DFT results

1. K2SiC23N(PF6)F6 [Pm]: HSE06 computed band gap 0.34 eV
2. Mn7Rh8P [Pm-3m]: r2SCAN+rVV10 volume 13.6 Å³ per atom
3. orthorhombic MnAuSi2 [Amm2]: r2SCAN net moment 0.00 μB per atom
4. monoclinic Sc2SnTe5 [C2/m]: r2SCAN+rVV10 energy of formation -0.93 eV per atom
5. monoclinic OsSb2O7 [P21/c]: r2SCAN+rVV10 energy of formation -1.37 eV per atom
6. rhombohedral Mo2PN4 [R-3m]: r2SCAN+rVV10 volume 9.8 Å³ per atom
7. orthorhombic Be37Si5P26 [C222]: r2SCAN volume 13.7 Å³ per atom
8. hexagonal LuRu3B2 (20-21) [P6/mmm]: r2SCAN work function 4.17 eV
9. Cu3VS3 [P42/mnm]: r2SCAN+rVV10 volume 16.6 Å³ per atom
10. trigonal Na2MgSc2Te5 [P3m1]: r2SCAN density 4.60 g/cm³, energy above competing phases 25 meV/atom, cohesive energy 3.65 eV/atom
11. tetragonal Cs4Pt(N3)2 [I-42d]: r2SCAN+rVV10 net moment 0.00 μB per atom
12. cubic Ti3Mo [Fm-3m]: r2SCAN energy of formation -0.01 eV per atom
13. orthorhombic Mn2P [Cmcm]: r2SCAN computed band gap 0.00 eV [lab value: Mn2P (P-62m): band gap = 0 eV (a metal, no gap)]
14. trigonal LaAl4Si3 [P-3m1]: r2SCAN volume 21.2 Å³ per atom
15. hexagonal MoAgSbS [P63mc]: r2SCAN+rVV10 volume 20.5 Å³ per atom
16. Sr2AlSbO5 [Pna21]: r2SCAN energy of formation -2.72 eV per atom